When CuAuGaAlTe₄ (No. 82) is calculated with r²SCAN+rVV10, the volume is 28 Å³/atom.
We ran r2SCAN on BeSi2B2 (I-42d) and found that its volume is 11 Å³/atom.
When Zr₅Al₃C₇ (No. 156) is calculated with r2SCAN, the volume is 12 Å³/atom.
When Fe₃Al₂B₂ (No. 10) is calculated with r2SCAN, the volume is 10 Å³/atom.
When LaB3O6 (C2/c) is measured, the volume is 10.60 Å³/atom (diffraction). We ran HSE06 on LaB₃O₆ (No. 4) and found that its volume is 9 Å³/atom.
In experiments on BaLa2ZnS5 (I4/mcm), the volume is 24.20 Å³/atom (diffraction). When BaLa₂ZnS₅ (No. 140) is calculated with r2SCAN, the volume is 24 Å³/atom.
When GaO(OH) (Pnma) is measured, the volume is 8.22 Å³/atom (293 K, diffraction). When alpha-GaO(OH) is calculated with PBE0, the volume is 8 Å³/atom.
We ran HSE06 on irarsite (IrAsS) (P213) and found that its volume is 16 Å³/atom.
We ran PBEsol on Li2GaNb3O10 (I-4m2) and found that its volume is 12 Å³/atom.
When LiCuCr₄Te₈ (No. 216) is calculated with r2SCAN, the volume is 26 Å³/atom.
When Sn₄Se₃S (No. 6) is calculated with r²SCAN+rVV10, the volume is 27 Å³/atom.
We ran HSE06 on NaCa4AlAs4 (Cm) and found that its volume is 27 Å³/atom.
When Sr2LaO3 (C2/m) is calculated with r²SCAN+rVV10, the volume is 17 Å³/atom.
We ran HSE06 on MgSiTeO₆ (No. 102) and found that its volume is 10 Å³/atom.
When orthorhombic Y₂TiO₅ (No. 62) is calculated with r²SCAN+rVV10, the volume is 13 Å³/atom.
When La₅AuTe₄ (No. 139) is calculated with r2SCAN, the volume is 34 Å³/atom.
We ran r2SCAN on CsCuPTe₂Se (No. 14) and found that its volume is 34 Å³/atom.
We ran HSE06+D3 on InGeSe (No. 166) and found that its volume is 26 Å³/atom.
When Sr₂Al₃O₆ (No. 217) is calculated with HSE06, the volume is 18 Å³/atom.
When (NF₃)(CF₄) (No. 160) is calculated with r²SCAN+rVV10, the volume is 14 Å³/atom.
We ran PBEsol on Ba₂Re₂O₉ (No. 19) and found that its volume is 14 Å³/atom.
We ran r2SCAN on MgTiB₄ (No. 191) and found that its volume is 9 Å³/atom.
When Mn3Al4Ge2 (Fdd2) is calculated with r2SCAN, the volume is 14 Å³/atom.
We ran r²SCAN+U on ZnPt3O7 (Pmn21) and found that its volume is 11 Å³/atom.
When Ni₄Ta₂O₉ (No. 60) is calculated with r²SCAN+U, the volume is 11 Å³/atom.
When RbSnBi (No. 20) is calculated with r²SCANh, the volume is 40 Å³/atom.
When CaLa₂Y (No. 166) is calculated with r2SCAN, the volume is 38 Å³/atom.
We ran r2SCAN on ZnGaAs₃ (No. 34) and found that its volume is 23 Å³/atom.
We ran r²SCAN+rVV10 on RhTa₉O₂₄ (No. 1) and found that its volume is 12 Å³/atom.
When stannite Ag₂ZnGeS₄ is calculated with r2SCAN, the volume is 21 Å³/atom.
We ran r2SCAN on Zn₃Al₂Ge₃P₈ (No. 81) and found that its volume is 20 Å³/atom.
We ran r2SCAN on ScIn₃Ga₆O₁₂N₂ (No. 156) and found that its volume is 11 Å³/atom.